With r²SCAN+D4, we obtain for In₂Ga₄PSb₅ in #156 a V/N of 29.1 Å³ per atom.
With PET-OMat-S (machine-learned potential), we obtain for intermetallic PdAu₅Ni₄ in #65 (remark: without LO-TO splitting) a highest phonon wavenumber at q = 0 (without LO–TO splitting) of 218 cm^-1.
With DFT (LDA), we obtain for VCl3 in C2/c (at 2 GPa) a magnetization M of 0.50 μ_B/atom.
With DFT-r2SCAN, we obtain for Pb₂RuTaO₆ (lead ruthenium tantalum oxide) in #123 a V/N of 13.0 Å³ per atom.
Calculations on C₄H₅N₂O₃P in #14 with rVV10 yield a V/N of 10.5 Å³ per atom. In the lab, it shows a volume of 10.90 Å³/atom (293 K, diffraction).
With HISS, we obtain for Cu3Au-type HfIr₃ a V/N of 15.1 Å³ per atom. Experimentally, it has a volume of 15.23 Å³/atom (diffraction).
Calculations on monoclinic ferric niobate in #13 (+2% biaxial strain in the (001) plane) with DFT-r2SCAN yield a magnetization M of 0.83 μ_B/atom.
With AM05, we obtain for LuCoPb in P63/mmc a DOS near EF (about ±0.2 eV) of 0.682 states/eV per atom.
Calculations on RbFeO₆I in #149 (at 20 GPa) with AM05+U yield a magnetization M of 0.44 μ_B/atom.
Calculations on FeCdGe₂As₄ in #82 with MACE-MPA-0 (machine-learned potential) yield a bulk modulus B0 of 52 GPa.
With DFT-PBEsol, we obtain for RbCuMgS2 in Cmme a formation energy of -1.02 eV/atom.
With DFT-r2SCAN, we obtain for HfMoSi (hafnium molybdenum silicide) in #189 a formation energy of -0.66 eV/atom.
With DFT-PBEsol, we obtain for Ti₂Ge₂Te₇ in #12 a V/N of 28.8 Å³ per atom.
Calculations on SrCaTi₄O₁₀ (strontium calcium titanium oxide) in #1 (-2% biaxial strain in the (100) plane) with DFT-HSE06 yield a lattice parameter a of 5.740 Å, a unit cell dimension b of 5.595 Å, a cell parameter along the c axis of 7.213 Å, a D_calc of 3.911 g cm⁻³, a mean distance to the closest neighbouring atom of 1.869 Å and a d_min(Ti–first shell) of 1.778 Å.
With DFT-PBEsol, we obtain for intermetallic NbPt in #62 a DOS near EF (about ±0.4 eV) of 0.724 states/eV per atom, a shear modulus (VRH average) of 70.81 GPa, a Hill Young's modulus EH of 193.6 GPa, a ν (Hill average) of 0.367, an isotropic aggregate VP of 4.784 km/s and a S-wave velocity of the polycrystalline material of 2.193 km/s.
With DFT-HSE06, we obtain for intermetallic FeRh₂Ga₃ in #123 a frequency of the lowest Γ-point optical mode (negative values denote imaginary frequencies) of 95.91 cm^-1.
Calculations on Si₅C₃Ge₂ in #156 with SCAN yield a DOS near EF (about ±0.2 eV) of 0.157 states/eV per atom.
Calculations on an ultrathin sheet of NbSe₂Cl₂ (-2% uniaxial strain in its plane, at right angles to a shortest lattice vector) with HSE12 yield an electron affinity χ of 3.61 eV.
Calculations on Sc2GeCl2 in R-3m with rev-vdW-DF2 yield a formation energy of -1.66 eV/atom.
With DFT-HSE06, we obtain for AgGa₂PSe₂ in #119 a lattice parameter a of 3.921 Å, a cell parameter along the c axis of 18.29 Å, a D_calc of 5.154 g cm⁻³, a mean distance to the closest neighbouring atom of 2.441 Å, a d_min(P–first shell) of 2.374 Å and a longest P–neighbour distance in the first coordination sphere of 2.374 Å.
With MEAM (force field), we obtain for iron palladium in #166 an elastic Debye temperature θD of 308.5 K.
With DFT-PBEsol, we obtain for HgInAsS in #160 an elastic constant C44 of 19.26 GPa, a ν (Hill average) of 0.328, an isotropic aggregate VP of 3.608 km/s, a S-wave velocity of the polycrystalline material of 1.824 km/s and an elastic Debye temperature θD of 203.0 K.
With GAM, we obtain for In₃Al₄AsBi₆ in #160 (remark: doubtful: it includes the strain energy of another functional's geometry) a formation energy of 0.43 eV/atom.
Calculations on PbBeZn₂Te₄ (lead beryllium zinc telluride) in #156 with DFT-r2SCAN yield a calculated Eg^dir of 1.429 eV.